First-principles data

Task: estimate the DFT (PBEsol) result for a film with its surfaces parallel to the (10-11) planes of Mg8Ag6Sn (thickness t ≈ 13 Å (ordered-cell indices), Li substitution at the outermost Ag sites).
Answer: computed Eg 0.00 eV

Task: estimate the hybrid DFT (HSE06) result for the (110) surface of WRu2Ga in P4/mmm (8.4 Å film).
Answer: computed Eg 0.00 eV

Q: What does hybrid DFT (HSE06) give for a film with its surfaces parallel to the (110) planes of Cs2NaScH6 (~9 Å thick, outermost H replaced by Br)?
A: The computed Eg is 2.32 eV.

Experimentally, PbSnO3 (Fd-3m) has a band gap of 2.8 eV (powder, UV-vis diffuse reflectance).
Task: estimate the hybrid DFT (HSE06) result for PbSnO3 in R-3c.
Answer: computed Eg 2.98 eV

Task: estimate the DFT (r2SCAN) result for Nb6Mn7 in R-3m.
Answer: computed Eg 0.00 eV

Task: estimate the DFT (PBEsol) result for the (010) surface of Si2GeN4 in P21/m (4.4 Å film).
Answer: computed Eg 0.70 eV

Task: estimate the DFT (r2SCAN) result for a film with its surfaces parallel to the (10-10) planes of Y6GaAs2 (~14 Å thick, indexed on the ordered crystal's axes).
Answer: computed Eg 0.00 eV

Q: What does mBEEF give for the Rb2MgCl2I2 (100) surface in I4/mmm (slab thickness = 10.2 Å)?
A: The computed Eg is 4.06 eV.

Q: What does hybrid DFT (HSE06) give for Pt4Co3NiGa4 in P-1?
A: The computed Eg is 0.00 eV.

Task: estimate the HSEsol result for Zr5IrGa2 in I4/mmm.
Answer: computed Eg 0.00 eV

Q: What does HSE12s give for the Cd4HgS3Se2 (010) surface in R3m (slab thickness = 8.4 Å)?
A: The computed Eg is 2.28 eV.

Task: estimate the hybrid DFT (HSE06) result for Sc3HfO6 in P21/m.
Answer: computed Eg 0.00 eV

Q: What does r²SCAN+SOC give for the (11-20) surface of HfZrSbAs in P-6m2 (9.7 Å film)?
A: The computed Eg is 0.00 eV.

Q: What does hybrid DFT (HSE06) give for the PbCdSnS3 (11-20) surface in P3m1 (slab thickness = 8.1 Å)?
A: The computed Eg is 2.12 eV.

Q: What does hybrid DFT (HSE06) give for FeCu4Se4 in I-42m?
A: The computed Eg is 0.00 eV.

Task: estimate the HSE12s+SOC result for the (001) surface of Ta2MoO6 in P42/mnm (12.8 Å film) (remark: doubtful: the cell isn't fully relaxed).
Answer: computed Eg 0.37 eV

As measured, bulk Mn2CoGa (F-43m) has a band gap of 0 eV (metallic, no gap).
Task: estimate the hybrid DFT (HSE06) result for the inverse Heusler Mn2CoGa (110) surface in F-43m (slab thickness = 4.0 Å).
Answer: computed Eg 0.00 eV

Task: estimate the HSE06+D3 result for HfTiSSe3 in C2/m.
Answer: computed Eg 0.53 eV

Q: What does DFT (PBEsol) give for the Ir3Rh (0001) surface in P63/mmc (slab thickness = 11.0 Å)?
A: The computed Eg is 0.00 eV.

Task: estimate the hybrid DFT (HSE06) result for the CaLaIrCu (010) surface in Amm2 (slab thickness = 10.1 Å).
Answer: computed Eg 0.00 eV

Task: estimate the DFT (PBEsol) result for Cd2Sn2PAs3 in C2.
Answer: computed Eg 0.00 eV

Task: estimate the DFT (PBEsol) result for MgCd3HgSeTe4 in P1.
Answer: computed Eg 0.63 eV

Task: estimate the HISS result for LaIrGe2 in Cmcm.
Answer: computed Eg 0.00 eV

Task: estimate the BEEF-vdW result for the Ti5NbCo4 (110) surface in P4/mmm (slab thickness = 4.2 Å).
Answer: computed Eg 0.00 eV

Q: What does hybrid DFT (HSE06) give for the MnPdS2 (11-20) surface in R-3m (slab thickness = 4.7 Å)?
A: The computed Eg is 0.00 eV.

Q: What does HSE03 give for the InGa2BAs4 (010) surface in Cm (slab thickness = 3.9 Å)?
A: The computed Eg is 1.91 eV.

Task: estimate the rev-vdW-DF2 result for a free-standing 2D crystal of Nb2MoTe6 in C2/m (layer number N = 1).
Answer: computed Eg 0.00 eV

Q: What does hybrid DFT (HSE06) give for the Sr3SSe2 (11-20) surface in P-3m1 (slab thickness = 4.3 Å)?
A: The computed Eg is 3.29 eV.

Task: estimate the hybrid DFT (HSE06) result for LaZnSi in P63/mmc.
Answer: computed Eg 0.00 eV

Experimentally, bulk NbSn2 (Fddd) has a band gap of 0 eV (a metal, no gap).
Task: estimate the DFT (LDA) result for the NbSn2 (101) surface in I4/mcm (slab thickness = 8.6 Å).
Answer: computed Eg 0.00 eV

Q: What does HISS+SOC give for CsRbH2Cl4 in I422?
A: The computed Eg is 7.14 eV.

Q: What does DFT (r2SCAN) give for the K2SrCd2O4 (010) surface in C2/m (slab thickness = 5.6 Å)?
A: The computed Eg is 1.85 eV.